compound	symmetry	case	lab value	method	remark	result
BaMnWO₆ (11-20) surface	#149	10.2 Å slab	-	HSE06 hybrid DFT	-	theoretical electronic band gap 2.9 eV
TaO₂I	#63	-	-	HSE06+D3	-	cell length a 3.836 Å; lattice constant b 21.38 Å; length of lattice vector c 3.770 Å; density ρ 7.302 g cm⁻³; average nearest-neighbour interatomic distance 2.203 Å; avg. interlayer spacing 10.69 Å
FrKCl₂	#166	-	-	PET-MAD-S 1.6+D3(BJ) (machine-learned potential)	-	G_VRH 7.49 GPa; isotropic Young's modulus in the Voigt–Reuss–Hill (VRH) scheme 19.29 GPa; C11 23.68 GPa; C12 8.05 GPa; C13 12.11 GPa; C33 25.76 GPa
Mg₃CdHgSeTe₄	#8	-	-	r2SCAN meta-GGA	-	formation energy -0.8 eV per atom
AuInTe₂	#60	neutral In vacancy defect (Vac_In), 32-atom cell, chemical potentials of the pure elements	-	rVV10	doubtful	defect formation energy 2.1 eV
V₁₁Cr (010) surface	#65	12.5 Å slab	-	r2SCAN meta-GGA	-	DOS near EF (about ±0.2 eV) 1.532 states/eV per atom
Cu₂GaAlTe₄	#121	Zn on the Cu site (Zn_Cu), sublattice concentration 1/8	Cu2GaAlTe4 (alloy, I-42d): band gap = 1.65 eV (film, optical absorption)	SCAN+rVV10	-	theoretical widest band gap in the vicinity of the Fermi level 0.326 eV; theoretical E_LUMO − E_HOMO 0.000 eV
Pd₃AgCu₄In₄	#156	-	-	SevenNet-0 (machine-learned potential)	-	volume per atom 16 Å³ per atom
LuGaO₃	#167	-	-	HSE06+BSE	-	index of refraction n at a wavelength of 589 nm accounting for electron-hole attraction 2.160
SrRh2As2	I4/mmm	-	a = 4.112, c = 11.431 Å (single crystal, single-crystal X-ray diffraction)	r2SCAN meta-GGA	-	cell length a 4.044 Å; length of lattice vector c 12.19 Å
BaSrPbF₆	#44	-	-	GLLB-SC	-	CBM effective mass 1.08 m_e
HfNb₂VO₈	#65	P on the O site (P_O) (next to 1 Hf and 2 Nb), sublattice concentration 1/16	-	r2SCAN meta-GGA	-	DOS near EF (about ±0.4 eV) 0.211 states/eV per atom; spin polarization near the Fermi level 78.47 %; total spin moment per cell 5 Bohr magnetons; maximum local spin moment 1.897 Bohr magnetons
Mg₅In₄Al (101) surface	#123	9.4 Å slab	-	DFT (PBEsol)	-	surface energy 0.8 J/m2
SnSi₉	#8	In on the Si site (In_Si) (site 4 of 5), sublattice concentration 1/45	-	DFT-LDA	doubtful: it includes the strain energy of another functional's geometry	substitution energy E_sub 1.0 eV
Ta3Cu2	I4/mmm	neutral Ta vacancy (14-fold site), 25-atom cell	-	r2SCAN+SOC	-	DOS near EF (about ±0.4 eV) 0.576 states/eV per atom
LiBa₂CuP₂	#187	Cd on the Li site (Cd_Li), sublattice concentration 1/4	-	HSE06 hybrid DFT	doubtful: it includes the strain energy of another functional's geometry	substitution energy E_sub 1.2 eV
MgZnGa₆	#123	neutral Ga vacancy defect (Vac_Ga) (next to 8 Ga and 4 Mg), 32-atom cell, chemical potentials of the pure elements	-	r2SCAN meta-GGA	-	defect formation energy -0.1 eV
LuPtAs	#194	Al on the Pt site (Al_Pt), sublattice concentration 1/12	-	r2SCAN meta-GGA	-	substitution energy E_sub 1.1 eV
Pd₆AlSn₂	#189	Zn on the Sn site (Zn_Sn), 16.7% Zn-doped	-	r2SCAN meta-GGA	-	cell length a 7.204 Å; length of lattice vector c 3.176 Å; average distance from the dopant site to its 9 nearest neighbors 2.695 Å; atomic volume change ΔΩ/Ω0 -2.626 %
Pb₃Zn₂S₂Te₃	#8	neutral Te vacancy defect (Vac_Te) (site 2 of 3), simulation box of 30 atoms	-	HSE06 hybrid DFT	-	theoretical widest band gap in the vicinity of the Fermi level 0.761 eV; theoretical E_LUMO − E_HOMO 0.761 eV
Ca₃Mg₆SbP₂As₃	#157	-	-	HSE06 hybrid DFT	-	alloy formation enthalpy from the P3m1 parent compounds CaMg₂PAs and CaMg₂SbAs 4.858 meV atom⁻¹
FeV₂O₄	#227	Ti on the vanadium site (Ti_V), sublattice concentration 1/8	-	HSE06 hybrid DFT	-	DOS near EF (about ±0.4 eV) 0.013 states/eV per atom; total spin moment per cell 1 Bohr magnetons; maximum local spin moment 3.369 Bohr magnetons
SrPdGa₂	#166	-	-	DFT-LDA	doubtful: it includes the strain energy of another functional's geometry	formation energy -0.6 eV per atom
Mg₂In₇ (10-10) surface	#162	10.3 Å slab	-	HSEsol	-	theoretical electronic band gap 0.0 eV
Nb2MoGa2	P4/mbm	(100) surface, 13.5 Å film	-	DFT (PBEsol)	-	DOS near EF (about ±0.2 eV) 0.652 states/eV per atom
PtAgCu₅Al	#160	Mg on the Ag site (Mg_Ag), sublattice concentration 1/4	-	r2SCAN meta-GGA	-	substitution energy E_sub -1.1 eV
Cs₃RbCu₂P₂	#6	Si on the P site (Si_P) (10-fold site), sublattice concentration 1/8	-	HSE06 hybrid DFT	-	substitution energy E_sub 2.1 eV
Hf4NbN4	I4/m	(001) surface, 9.1 Å film	-	r2SCAN+rVV10	-	E_vac − EF 3.0 eV
Fe₄Ni (10-11) surface	#166	8.4 Å slab	-	BEEF-vdW	doubtful: it includes the strain energy of another functional's geometry	surface energy 2.3 J/m2
BiIn3Te6	-	neutral Te-on-In antisite (6-fold site) in a sheet, 40-atom cell	-	r2SCAN meta-GGA	-	theoretical widest band gap in the vicinity of the Fermi level 0.230 eV; theoretical E_LUMO − E_HOMO 0.000 eV
Mg4Ag3Ge	R-3m	-	-	DFT-LDA	-	DOS near EF (about ±0.2 eV) 0.293 states/eV per atom
strontium triarsenide	#12	Ge on the As site (Ge_As) (6-fold site), 8.33% Ge-doped	-	r2SCAN meta-GGA	-	cell length a 9.729 Å; lattice constant b 7.628 Å; length of lattice vector c 5.950 Å; average distance from the dopant site to its 2 nearest neighbors 2.466 Å; atomic volume change ΔΩ/Ω0 -0.172 %